LiCa2Mn2Si5O14(OH) (P-1): theory against experiment

### Volume
| source | value | notes |
|---|---|---|
| r2SCAN+U | 11.37 Å³/atom | calculated |
| experiment | 11.24 Å³/atom | 293 K, diffraction |

### Density
| source | value | notes |
|---|---|---|
| r2SCAN+U | 3.25 g/cm³ | calculated |
| experiment | 3.32 g/cm³ | lithiomarsturite, measured specific gravity, natural sample |
| experiment | 3.27 g/cm³ | lithiomarsturite, calculated from X-ray cell |